First-principles data

With DFT-LDA, we obtain for FeNbSb (#216) (at 3 gigapascals) an atomic volume of 16.4 Å3/atom.

With AM05+SOC, we obtain for AlIn3N4 (P-43m) an atomic volume of 14.1 Å3/atom.

Calculations on Ag<sub>2</sub>CdMg (#123) with DFT (PBE) yield an atomic volume of 19.0 Å3/atom. Experiment gives Ag2CdMg (Fm-3m) a volume of 18.29 Å³/atom (diffraction).

With PET-MAD-S 1.6 (machine-learned potential), we obtain for rosiaite-type O<sub>6</sub>PbSb<sub>2</sub> an atomic volume of 14.8 Å3/atom. In experiments on it, the volume is 14.54 Å³/atom (diffraction).